crystal  space group  case  measured  functional  remark  result
WSbI  #187  at p = 1.5 GPa  -  rev-vdW-DF2  -  lattice constant a 3.355 Å; lattice constant c 14.47 Å; density 10.18 g/cm³; mean distance to the nearest neighbour 2.799 Å; shortest distance from W to its first shell of neighbours 2.784 Å; longest distance from W to its first shell of neighbours 2.813 Å
CoNi3Si8  Pm-3m  +1.6% biaxial strain in the (110) plane  -  MS2  -  calculated band gap 0.00 eV
K₂RbScCl₆  #225  -  -  PBE  -  formation energy -2.04 eV per atom
cesium tin(IV) iodide double perovskite  -  under uniaxial strain of -0.75% in the [111] direction  -  TPSS  doubtful  hole mass (harmonic mean over directions) 1.007 m_e
Gd₂Au₂GaP  #187  -  -  PBEsol  -  density of states at the Fermi level 0.616 states/eV per atom; spin polarisation near the Fermi level 18.87 %; largest spin moment on one atom 6.967 μB
Zr2WMoN4  Cm  -1% biaxial strain in the (001) plane  -  PBEsol  -  density of states within about 0.2 eV of the Fermi level 0.326 states/eV per atom; energy relative to the unstrained cell 4.751 meV/atom; mean in-plane stress, positive in tension -6.774 GPa
ThCu2Ge2  P4/nmm  -  -  r2SCAN+SOC  -  volume 17.6 Å³ per atom
melilite Sr₂FeSi₂O₇  -  -  -  PBE+U  -  largest spin moment on one atom 3.720 μB
Pd₃Cu₃Sn₂  #166  -  -  PET-MAD-S 1.6 (machine-learned potential)  -  volume 15.0 Å³ per atom
Sc₃CoB₂C₂  #44  -0.5% (010) biaxial strain  -  LDA  -  density of states within about 0.2 eV of the Fermi level 0.653 states/eV per atom
HfTi₂V₂N₅  #166  under uniaxial strain of -1.6% in the [0001] direction  -  r²SCAN  -  density of states within about 0.2 eV of the Fermi level 0.488 states/eV per atom; energy relative to the unstrained cell 2.966 meV/atom; uniaxial stress, positive in tension -6.167 GPa
HfO₂ (hafnium oxide)  #152  -  HfO2 (phase not stated): static permittivity = 25 (gate dielectric)  LDA  -  static dielectric constant 4.4
SnGe₃Se₄  #6  +0.75% (001) biaxial strain  -  rev-vdW-DF2  -  volume 24.7 Å³ per atom
V₂CSi  #166  +0.75% (0001) biaxial strain  -  PW91  doubtful: the average over energy may be far from the value at the Fermi level itself, and can even change the other way  density of states within about 0.2 eV of the Fermi level 1.010 states/eV per atom
rutile TaO2  P42/mnm  -  -  WC  doubtful: it includes the strain energy of another functional's geometry  formation energy -2.82 eV per atom
RuCo₂Cu  #12  under uniaxial strain of +3.6% in the [010] direction  -  PBEsol  not the ground state  density of states within about 0.2 eV of the Fermi level 1.492 states/eV per atom; mean Fermi velocity 2.107 10⁵ m/s; spin polarisation near the Fermi level -10.21 %; largest spin moment on one atom 1.131 μB; energy relative to the unstrained cell 9.552 meV/atom; uniaxial stress, positive in tension 7.182 GPa
CaMgHfGe₂  #65  -1% (001) biaxial strain  -  r²SCAN  -  density of states within about 0.2 eV of the Fermi level 0.222 states/eV per atom
AlB₅N₄P₂  #8  -  -  PBE+D3(BJ)  doubtful  hole mass (harmonic mean over directions) 0.435 m_e
LiAlNb₂O₆  #25  at p = 8 GPa  -  r²SCAN  -  density of states within about 0.2 eV of the Fermi level 0.308 states/eV per atom
gamma-copper(I) bromide  -  +1.6% strain along the [110] axis, no transverse cell relaxation  -  GFN1-xTB (tight binding)  -  energy relative to the unstrained cell 1.354 meV/atom; uniaxial stress, positive in tension 1.098 GPa
MnFe₂Ni₉  #65  (001) biaxial strain, ε∥ = +1.6%, ε⊥ = 0  -  PBEsol  -  magnetic moment 1.22 μB per atom
TiSeTe  -  two-dimensional crystal  -  PBE  doubtful  work function 5.02 eV
rosiaite (lead metaantimonate)  -  +1% (112̄0) biaxial strain  -  r2SCAN0  -  calculated smallest direct gap 4.706 eV
Bi₂SiO₅ (bismuth metasilicate)  #36  -  -  LDA  -  volume 13.4 Å³ per atom
NaCl (sodium chloride)  -  -  volume = 22.43 Å³/atom (298 K, diffraction)  PBEsol  -  volume 22.1 Å³ per atom
Sn3Sb2  Pn-3m  -  -  PBEsol  -  formation energy 0.20 eV per atom
Li₂NiAs₂  #63  -  -  PBE  -  density of states within about 0.2 eV of the Fermi level 0.213 states/eV per atom
Al₂Se₂ClBr  #25  -1.2% (001) biaxial strain  -  GW (G₀W₀@PBE)  -  calculated band gap 2.31 eV
H2TeO4  P212121  -  -  r2SCAN+rVV10  -  electron effective mass 0.56 electron masses
Mn₄GeP₈  #88  -  -  PBE  -  formation energy -0.11 eV per atom
Pb3GeSn2  P3m1  -  -  rev-vdW-DF2  -  formation energy 0.23 eV per atom
LaNdO₃  #156  -  -  SevenNet-0+D3(BJ) (machine-learned potential)  without LO-TO splitting  highest zone-center phonon 427 cm⁻¹